Calculated properties

[r2SCAN+rVV10] Ba2ZrS4 (P21/m): electron DOS effective mass = 0.76 m₀, effective density of states in the conduction band at room temperature = 1.7e+19 cm⁻³, spacing of the two lowest CBs = 0.50 eV, hole mass = 1.5 m₀, hole density-of-states effective mass = 2.1 m₀, hole effective density of states (Nv) at room temperature = 7.9e+19 cm⁻³
[DFT-r2SCAN] Tl₂Cu₂CrSe₄ (C2/m): centroid of the occupied Cr 3d PDOS (EF = 0) = -2.15 eV, 4p-projected electron count per Se site in the occupied bands = 4.7, centroid of the occupied Se 4p PDOS (EF = 0) = -2.94 eV
[DFT-r2SCAN] La₃BC₂F₂ (Pnma): mean Bader charge on lanthanum atoms = 1.73 e, mean Bader charge on boron atoms = 0.94 e, mean Bader charge on carbon atoms = -2.20 e, mean Bader charge on fluorine atoms = -0.87 e
[DFT-r2SCAN] MnNb₄S₈ (P6₃/mmc): net magnetic moment μ = 0.29 Bohr magnetons per atom [experimental value: net moment 0.323 μB/atom (at 2 K, by magnetometry, on a single crystal)]
[DFT-r2SCAN] fluorite-type CuAl₂: formation energy from the elements = -0.21 eV atom⁻¹ [experimental value: CuAl2 (θ, I4/mcm): formation enthalpy -40.2 kJ/mol]
[r2SCAN shifted to the HSE06 gap with spin–orbit coupling] FrLiMgTe2 (I-4m2): absorption threshold for vertical transitions at α = 1 μm⁻¹ = 2.96 eV, calculated optical absorption onset relative to Eg = 0.07 eV, absorption threshold for vertical transitions at α = 10 μm⁻¹ = 3.96 eV, 589 nm absorption coefficient due to k-conserving transitions = 0.00 per μm, photovoltaic efficiency limit of a 0.5 μm film from direct optical transitions = 4.9 %
[DFT-r2SCAN] KIrCl₂F₄ (P4₂/mcm): 2p-projected electron count per F site in the occupied bands = 5.5, band center ε_2p − E_VBM of occupied F states = -4.02 eV
[DFT-r2SCAN] V₂FePt (P4/mmm): V 3d PDOS at EF (states/eV/V atom) = 0.95, Fe 3d PDOS at EF (states/eV/Fe atom) = 0.47, Pt 5d PDOS at EF (states/eV/Pt atom) = 0.20
[r2SCAN+rVV10] La₄Te₃S (R-3m): principal EFG component Vzz at the S site = -0.57 ×10²¹ V/m², EFG asymmetry (S) = 0.00, abs(CQ) for S = 0.955 MHz, maximum sulfur nuclear quadrupole resonance (NQR) frequency = 0.478 MHz
[r2SCAN+U] MgVAs₂O₇ (P2₁/c): energy above the convex hull = 70 meV atom⁻¹, crystal density = 3.99 g cm⁻³
[DFT-r2SCAN] Ba₃CoN₂F (P4/mmm): volume dependence of the magnetic moment, ∂ln m/∂ln V = 0.27, B = 62.8 GPa
[DFT-r2SCAN] Ba₇In₃O₂ (Cmmm): volume magnetization μ0M = 0.017 T, spin polarization at the Fermi level = -35 %
[DFT-r2SCAN] AcGa(PO₄)₂ (P-3): splitting of the top two valence bands = 0.00 eV
[DFT-r2SCAN] V5Ru6Ga (Cmmm): volume magnetization μ0M = 0.22 T, spin polarization at the Fermi level = 64 %
[DFT-r2SCAN] Ni₄Zn₃ (R-3): 3d-projected electron count per Ni site in the occupied bands = 9.0, centroid of the occupied Ni 3d PDOS (EF = 0) = -1.82 eV, 3d-projected electron count per Zn site in the occupied bands = 10, centroid of the occupied Zn 3d PDOS (EF = 0) = -7.44 eV
[r2SCAN+rVV10] (NH₄)₂Mg₃(SO₄)₃(OH)₂·2H₂O (Cmc2₁): electron band mass = 0.52 m₀
[DFT-r2SCAN] La2Ir4AlSi3 (P-4m2): Re(ε) at 633 nm = 0.53, dielectric loss factor ε″ at 633 nm wavelength = 14
[DFT-r2SCAN] Ba3CaMg2 (P4/mmm): minimum Ba–Mg interatomic distance = 3.75 Å, minimum Ba–Ca interatomic distance = 4.24 Å
[DFT-r2SCAN] Ba2NiPd3Sn4 (P-4m2): 5p-projected electron count per Ba site in the occupied bands = 6.0, centroid of the occupied Ba 5p PDOS (EF = 0) = -13.44 eV, 3d-projected electron count per Ni site in the occupied bands = 9.0, centroid of the occupied Ni 3d PDOS (EF = 0) = -1.44 eV, 4d-projected electron count per Pd site in the occupied bands = 9.4, centroid of the occupied Pd 4d PDOS (EF = 0) = -3.17 eV
[DFT-r2SCAN] TiCrIrAl (F-43m): density of states at the Fermi level with spin-orbit coupling = 0.29 per eV per atom, binding energy per atom relative to free atoms (SOC included) = 5.21 eV atom⁻¹
[DFT-r2SCAN] Gd2W3O12 (Pbcn): electron m* (∥ c) = 1.8 m₀, electron effective mass along [010] = 2.0 m₀, me* along a = 7.0 m₀
[DFT-r2SCAN] SmPS (Pnma): principal EFG component Vzz at the P site = -11.2 ×10²¹ V/m², EFG asymmetry (P) = 0.64
[r2SCAN shifted to the HSE06 gap] La₃NdO₄Se₃ (Amm2): refractive index n (λ → ∞) = 2.61, optical dielectric constant = 6.82, optical constant n at 589 nm = 3.17, long-wavelength refractive-index anisotropy = 0.958, Δn(589 nm) = 2.044, absorption threshold for vertical transitions at α = 1 μm⁻¹ = 2.34 eV
[DFT-r2SCAN] LaAlSi (I4₁md): g(EF) = 0.11 per eV per atom